Computed values

HSE06@PBE predicts that β-lithium antimonide (uniaxial [111] strain of -2.25%, laterally clamped) has a calculated minimum direct band gap of 3.030 eV. As measured, Li3Sb (Fm-3m) has a smallest direct gap of 3.1 eV (film, optical).

PBEsol predicts that KI (potassium iodide) (space group #225) has a calculated minimum direct band gap of 3.861 eV. As measured, it has a band gap of 6.34 eV.

PBEsol gives sphalerite (zinc sulfide) (under an applied pressure of 7.5 GPa) a C<sub>44</sub> of 47.59 GPa, a Poisson's ratio (Voigt–Reuss–Hill average) of 0.367, a polycrystalline longitudinal sound velocity of 5.833 km s⁻¹, a shear sound speed (polycrystalline) of 2.676 km s⁻¹ and a Debye temperature from elastic wave velocities of 344.4 K. As measured, ZnS (F-43m) at ambient pressure has a longitudinal speed of sound of 5.398 km/s (295 K, Voigt-Reuss-Hill average of measured elastic constants) and a transverse speed of sound of 2.78 km/s (from the shear modulus and density). As measured, ZnS (cubic ZnS structure, F-43m) at ambient pressure has a C44 of 46.2 GPa. As measured, ZnS (cubic, F-43m) at ambient pressure has a Debye temperature of 315 K (300 K). As measured, ZnS (sphalerite, F-43m) at ambient pressure has a Poisson's ratio of 0.29 (CVD material).

WC gives NbHfCN (space group #156) an electronic DOS in a window of about ±0.2 eV centered on the Fermi energy of 0.173 states/eV per atom and a mean magnitude of the group velocity on the Fermi surface of 4.791 10⁵ m/s.